Simulation summary

formula, symmetry, case, functional, remark, result, measured
alpha-quartz-type CO2, -, P = 10 GPa, DFT-PBE, -, electron effective mass 1.11 electron masses, -
ordered W0.5Mo0.5S2, -, "sheet, +3% in-plane uniaxial strain perpendicular to the shortest lattice vector", GFN1-xTB (tight binding), -, "energy relative to the unstrained cell 7.453 meV/atom; uniaxial stress, positive in tension 2.547 N/m", -
Ru2Ir, "P-3m1, trigonal", -, vdW-DF-cx, -, density of states within about 0.2 eV of the Fermi level 0.968 states/eV per atom; mean Fermi velocity 5.832 10⁵ m/s, -
Fe3CoNi, "R3m, rhombohedral", -, DFT-PBEsol, -, volume 10.6 Å³ per atom, -
Li2TaNbO6, "R3, rhombohedral", -, RPBE, doubtful: it includes the strain energy of another functional's geometry, formation energy -2.47 eV per atom, -
Sr2ZrSnO6, "P4mm, tetragonal", -, BLYP, -, formation energy -2.86 eV per atom, -
MgZn2In2O6, "R3m, rhombohedral", -, DFT-PBE, -, volume 13.4 Å³ per atom, -
AgBP2S6, -, "sheet, +1.5% biaxial strain in its plane", PBEsol+D3, doubtful: it relaxed to a cell whose proportions differ from the given one's by over 8%, ionization energy 5.50 eV, -
CuAu-ordered GaAlAs2, P-4m2, -3% uniaxial strain along [100], DFT (LDA), -, "hole mass (harmonic mean over directions) 0.156 m_e; energy relative to the unstrained cell 7.531 meV/atom; uniaxial stress, positive in tension -3.682 GPa", -
ZrSnS4, P-4m2, -, SCAN, doubtful, density of states within about 0.2 eV of the Fermi level 0.069 states/eV per atom, -
RuSi, "P4/nmm, tetragonal", -, DFT-PBEsol, doubtful: it includes the strain energy of another functional's geometry, formation energy -0.51 eV per atom, "RuSi (phase not stated): formation enthalpy -67 kJ/mol, or -0.347 eV/atom (298 K)"
Pd3Bi2CuSn2, Pmm2, -, MACE-MPA-0 (machine-learned potential), -, volume 21.8 Å³ per atom, -
NaLi3H4, Pmmm, -, DFT-PBE, -, hole mass (harmonic mean over directions) 0.673 m_e; shear modulus (Hill average) 31.56 GPa; Young's modulus (Hill average) 71.12 GPa; Poisson's ratio (Hill average) 0.127; longitudinal speed of sound in a polycrystal 8.460 km/s, -
CeCuSn, "P63mc, hexagonal", in the unit cell of CeAgSn, DFT-PBEsol, doubtful, density of states within about 0.2 eV of the Fermi level 2.252 states/eV per atom, -
AuGaCl4, "C2/m, monoclinic", -, PBE+D3(BJ), -, electron effective mass 0.43 electron masses, -
B2 RuTi, "Pm-3m, cubic", -, PET-OMAD-S (machine-learned potential), -, volume 14.1 Å³ per atom, volume 14.47 Å³/atom (diffraction)